Simulation summary

| compound | symmetry | case | theory | remark | result | lab value |
|---|---|---|---|---|---|---|
| AlB2-type scandium diboride | - | - | PBE | - | volume 10.1 Å³/atom | volume = 10.08 Å³/atom (diffraction) |
| K2Sn2Si2O7 | P-3m1 | - | PBE | - | calculated smallest direct gap 3.172 eV | - |
| B1 tantalum carbide | - | - | PBE | - | elastic constant C44 182.0 GPa | C44 = 190 GPa (B1, single crystal, neutron data) |
| SrIn2Ag | P4/mmm | - | PBE+D3(BJ) | doubtful: it includes the strain energy of another functional's geometry | formation energy -0.25 eV/atom | - |
| cassiterite (tin dioxide) | - | - | PBE | - | lowest optical phonon at the zone centre (negative if imaginary) 77.83 cm⁻¹ | - |
| zinc-blende InAs | F-43m | - | LDA | without LO-TO splitting | highest zone-center phonon 215 cm-1 | highest zone-centre phonon = 217.3 cm⁻¹ (zinc blende, 300 K, Raman) |
| Cd4SSe2Te | Pm | +1% biaxial strain in the (001) plane | PBEsol | - | volume 29.0 Å³/atom | - |
| Zn2GaAl3O8 (zinc gallium aluminum oxide) | Cm | - | PBEsol | - | volume 10.1 Å³/atom | - |
| ZrNbNi2 | Pm | - | BLYP | - | formation energy -0.32 eV/atom | - |
| Ba2LaTaO6 (barium lanthanum tantalum oxide) | R-3 | at 4 GPa | PBE0@PBE | - | calculated smallest direct gap 6.335 eV | - |
| HfAl | P4/mmm | - | r2SCAN | - | volume 18.5 Å³/atom | - |
| Hf-Ga-Al compound Hf4Ga3Al | Pmmm | - | rev-vdW-DF2 | doubtful: it includes the strain energy of another functional's geometry | formation energy -0.39 eV/atom | - |
| bismuth sulfide | - | two-dimensional (2D) nanosheet | CHGNet 0.3.0 (machine-learned potential) | - | mean in-plane Young's modulus of the sheet 18.76 N/m | - |
| Zr4C3N | R-3m | -2.25% biaxial strain in the (0001) plane | PBE+rVV10L | - | density of states within about 0.2 eV of the Fermi level 0.184 states/eV per atom; energy relative to the unstrained cell 22.01 meV/atom; mean in-plane stress, positive in tension -12.38 GPa | - |
| Sn4SeSTe2 | P2/m | - | PBEsol | - | density 6.265 g/cm³; mean distance to the nearest neighbour 2.976 Å; lattice constant a 7.399 Å; lattice constant b 4.297 Å; lattice constant c 7.444 Å; β of the conventional cell 109.6 ° | - |
| AuLaO2 | P63/mmc | - | SevenNet-0 (machine-learned potential) | - | volume 19.7 Å³/atom | - |